OFR2 gives Ti3AlC2 (space group P63/mmc) an atomic volume of 12.6 Å³/atom.

rev-vdW-DF2 gives platinum(IV) selenide (PtSe2) (space group P-3m1) an atomic volume of 20.6 Å³/atom. When it is measured, the volume is 20.18 Å³/atom (diffraction).

r2SCAN predicts that monticellite (CaMgSiO4) (space group Pnma) has an atomic volume of 12.1 Å³/atom. As measured, CaMgSiO4 (Pnma) has a volume of 12.20 Å³/atom (diffraction).

optB86b-vdW gives HoAu3 (space group Pmmn) an atomic volume of 19.4 Å³/atom. Experimentally, it has a volume of 19.13 Å³/atom (diffraction).

PBE0 gives CoP (space group Pnma) an atomic volume of 11.1 Å³/atom. As measured, CoP (Pnma) has a volume of 11.66 Å³/atom (diffraction).

vdW-DF2 gives cubic calcium titanium trioxide (space group Pm-3m) an atomic volume of 12.1 Å³/atom. In experiments on CaTiO3 (Pnma), the volume is 11.18 Å³/atom (298 K, diffraction).

PBE0 predicts that gamma-CuBr (space group F-43m) has an atomic volume of 23.5 Å³/atom. Experimentally, it has a volume of 23.03 Å³/atom (diffraction).

HSE06+D3 gives Re2Al (space group I4/mmm) an atomic volume of 13.6 Å³/atom.

r2SCAN predicts that inverse spinel CuFe2O4 (space group Imma) has an atomic volume of 10.5 Å³/atom.

optB88-vdW predicts that 2H-MoSe2 (space group P63/mmc) has an atomic volume of 21.1 Å³/atom.

BEEF-vdW gives tetragonal scheelite BiVO4 (space group I41/a) an atomic volume of 13.3 Å³/atom. Measurements on BiVO4 (Pbcn) find a volume of 13.46 Å³/atom (diffraction).

vdW-DF3-opt2 predicts that Mn5Si3-type Zr5Si3 (space group P6_3/mcm) has an atomic volume of 19.0 Å³/atom. When it is measured, the volume is 18.71 Å³/atom (diffraction).

r2SCAN gives InPS4 (space group I-4) an atomic volume of 25.0 Å³/atom. In the lab, InPS4 (I-4) shows a volume of 23.87 Å³/atom (diffraction).

RPBE predicts that InVO4 (space group Cmcm) has an atomic volume of 14.7 Å³/atom. Experiment gives InVO4 (Cmcm) a volume of 13.53 Å³/atom (diffraction).

rev-vdW-DF2 predicts that rubidium hexaiodotellurate(IV) (Rb2TeI6) (space group Fm-3m) has an atomic volume of 43.2 Å³/atom.

PBE gives dipotassium telluride (K2Te) (space group Fm-3m) an atomic volume of 46.5 Å³/atom. Experimentally, it has a volume of 45.15 Å³/atom (diffraction).